Calculated properties

MACE-MPA-0 (machine-learned potential) predicts that V₅WN₃ in P3m1 has a V/N of 11 Å³ per atom.

rVV10 predicts that Sn2Se3 in C2/m has a V/N of 27 Å³ per atom.

DFT (PBEsol) predicts that ZnMgO₂ in P4/mmm (at 5 GPa) has a V/N of 9 Å³ per atom.

PBE0 predicts that orthorhombic NaBF₄ (at 4.5 GPa) has a V/N of 11 Å³ per atom. As measured, NaBF4 (Cmcm) at ambient pressure has a volume of 12.11 Å³/atom (diffraction).

DFT (PBEsol) predicts that ZnCs₄Sb₂ in R-3m has a V/N of 51 Å³ per atom.

r2SCAN meta-GGA predicts that CrCo2Al in Fm-3m (+2% biaxial strain in the (001) plane) has a V/N of 12 Å³ per atom.

PET-OMAD-S (machine-learned potential) predicts that AlGaSb₂ in Pmm2 has a V/N of 29 Å³ per atom.

DFT (PBEsol) gives MoZnInF6 in P312 a V/N of 17 Å³ per atom.

DFT (PBEsol) predicts that LiNa2BiCl6 in R3 has a V/N of 25 Å³ per atom.

AM05 gives NbLaBa₂O₆ in C2/m a V/N of 16 Å³ per atom. Experiment gives it a volume of 16.10 Å³/atom (diffraction).

OFR2 predicts that Pt₂VHf in Imma has a V/N of 16 Å³ per atom.

DFT (PBEsol) gives AlIn₃PAs₃ in P3m1 a V/N of 26 Å³ per atom.

HSE06 hybrid DFT predicts that Li₂SiS₃ in Cmc2₁ (at 8 GPa) has a V/N of 17 Å³ per atom.

r²SCAN+rVV10 gives CsCl-type InPd a V/N of 17 Å³ per atom.

PET-MAD-S 1.6 (machine-learned potential) predicts that ZnAgIn in P-6m2 has a V/N of 19 Å³ per atom.

HSE06 hybrid DFT gives Pt₂TiCaGe in I-4m2 a V/N of 19 Å³ per atom.